When the point defect Hg_{Al} in GaAlO₃ (space group R32, #155) (site fraction 1/8) is calculated with r2SCAN, the net spin magnetization integrated over the cell is 1 Bohr magnetons and the maximum local spin moment is 0.185 Bohr magnetons.
We ran LDA on a sheet of SnPtSe4 (space group P2/m) (1 layer) and found that its CBM depth below vacuum is 4.86 eV.
When the ZrGa2-type TiAl₂ (010) surface (6.1-Å-thick slab) is calculated with PBE, the mean nearest-neighbour distance is 2.741 angstrom, the film thickness t from the outermost nuclear positions is 4.215 angstrom and the closest atom–atom distance is 2.695 angstrom.
When the ordered Ge₀.₂₅Si₀.₇₅ (112̄0) surface (space group R3m, #160) (H-passivated thin film, t = 3.9 Å) is calculated with PBE, the CBM depth below vacuum is 2.90 eV.
We ran LDA on B4As3N (space group P-43m) and found that its B0 is 174 GPa.
When the point defect v_{W}[0] (site 2 of 2) in ordered W₀.₇₅Mo₀.₂₅Si₂ (space group Cmmm, #65) (36-site supercell) is calculated with r2SCAN, the DOS within ~0.4 eV of EF is 0.106 states/eV per atom.
When a neutral S vacancy in WMoSTe3 (space group P3m1) (24-atom cell) is calculated with HSEsol (remark: doubtful), the net spin magnetization integrated over the cell is 0.500 Bohr magnetons and the maximum local spin moment is 0.233 Bohr magnetons.
We ran LDA on D03 Fe₃Ga and found that its DOS within ~0.2 eV of EF is 0.900 states/eV per atom, its average vF is 2.303 10⁵ m/s, its DOS spin polarization near EF is -29.19 % and its maximum local spin moment is 2.313 Bohr magnetons. When Fe3Ga (Fm-3m) is measured, the ordered moment is 2.5 μB (for Fe).
We ran PBEsol on the InAlO₃ (101̄0) surface (space group P6₃/mmc, #194) (5.6-Å-thick slab) and found that its CBM depth below vacuum is 4.53 eV.
We ran r2SCAN on the (010) surface of NaLiS2 (space group C2/m) (11.4 Å film) and found that its calculated lowest direct bandgap is 1.673 eV.
We ran PBE on the ordered InSe₀.₅S₀.₅ (100) surface (space group Pmn2₁, #31) (8.2-Å-thick slab) and found that its mean nearest-neighbour distance is 2.533 angstrom, its film thickness t from the outermost nuclear positions is 6.859 angstrom and its closest atom–atom distance is 2.410 angstrom.
We ran PBE on the point defect v_{Nb}[0] in BaSrNb₂O₆ (space group P4/mmm, #123) (30-site supercell) and found that its DOS within ~0.4 eV of EF is 0.148 states/eV per atom.
We ran SCAN on the point defect I_{S} (site 1 of 2) in Cd₃SSeTe (space group P3m1, #156) (25% I doping) (remark: doubtful) and found that its net spin magnetization integrated over the cell is 0.200 Bohr magnetons and its maximum local spin moment is 0.059 Bohr magnetons.
We ran PBEsol on the ordered Ta₀.₅Nb₀.₅N (112̄0) surface (space group P6̄m2, #187) (7.4-Å-thick slab) and found that its mean nearest-neighbour distance is 2.092 angstrom, its film thickness t from the outermost nuclear positions is 5.865 angstrom and its closest atom–atom distance is 2.002 angstrom.
We ran r2SCAN on a two-dimensional structure of ordered In₀.₅Ga₀.₅Se (space group R3m, #160) (2 ML) (remark: doubtful) and found that its VBM depth below vacuum is 6.05 eV.
When AlNO₄ (space group I4̄, #82) is calculated with PBE, the calculated band gap is 5.67 eV.
When Cu3Au-type La₃In is calculated with PBE, the average volume per atom is 32.7 Å3/atom. As measured, La3In (Pm-3m) has a volume of 32.88 Å³/atom (diffraction).
When MnFeNi2 (space group Pmmm) is calculated with SevenNet-0 (machine-learned potential) (remark: not the ground state), the arithmetic mean of the Voigt and Reuss shear moduli is 52.84 GPa and the modulus of elasticity (Hill average) is 137.5 GPa.
When the (110) surface of ScAlN2 (space group P4/mmm) (12.9 Å film) is calculated with r2SCAN, the calculated band gap is 1.61 eV.
When the point defect Pt_{Pd} in LiPd₂Sn (space group Fm3̄m, #225) (site fraction 1/16) is calculated with r2SCAN, the DOS within ~0.4 eV of EF is 0.378 states/eV per atom.
When the point defect Sn_{Sc} in YSc₂InN₄ (space group I4/mmm, #139) (site fraction 1/8) is calculated with PBE, the substitution energy E_sub is 5.09 eV.
We ran WC on ZnCd₄HgS₆ (space group Pm, #6) and found that its calculated band gap is 0.72 eV.
We ran PBEsol on the IrPtSi₂ (010) surface (space group P2₁/m, #11) (7.1-Å-thick slab) and found that its mean nearest-neighbour distance is 2.345 angstrom, its film thickness t from the outermost nuclear positions is 5.344 angstrom and its closest atom–atom distance is 2.303 angstrom.
When BiSbTe₃ (space group Cm, #8) is calculated with PBE+D3(BJ), the DOS within ~0.4 eV of EF is 0.164 states/eV per atom.
We ran PBE on the Au₂AgPd (112̄0) surface (space group P6̄m2, #187) (4.3-Å-thick slab) and found that its work function Φ is 4.96 eV.
When a two-dimensional structure of indium(II) telluride (space group P6₃/mmc, #194) (2 ML) is calculated with LDA, the VBM depth below vacuum is 5.29 eV.
When I substituting for S (site 1 of 4) in Mo3S4SeTe (space group Cm) (1 in 20) is calculated with PBE+D3(BJ), the calculated largest spacing between adjacent energy levels near the Fermi level is 0.700 eV and the calculated electronic gap between occupied and empty levels is 0.000 eV.
When the point defect v_{Sc}[0] (site 1 of 2) in Sc₄In₃N₇ (space group C2/m, #12) (42-site supercell) is calculated with PBEsol, the mean outward displacement of first-shell atoms from the defect site is 0.159 angstrom and the greatest distance moved by any host atom is 0.175 angstrom.
We ran MACE-MPA-0+D3(BJ) (machine-learned potential) on titanium orthosilicate (space group P2, #3) and found that its enthalpy of formation is -3.04 eV/atom.
When lithium nitride hydride (space group I4₁/a, #88) is calculated with r2SCAN, the calculated band gap is 2.38 eV.
When the LiNiAl₂ (110) surface (space group Fm3̄m, #225) (6.2-Å-thick slab) is calculated with PBE, the work function Φ is 3.88 eV.
When the ordered PbS₀.₈Te₀.₂ (100) surface (space group C2/m, #12) (12.4-Å-thick slab) is calculated with PBE0@PBE, the VBM depth below vacuum is 5.32 eV.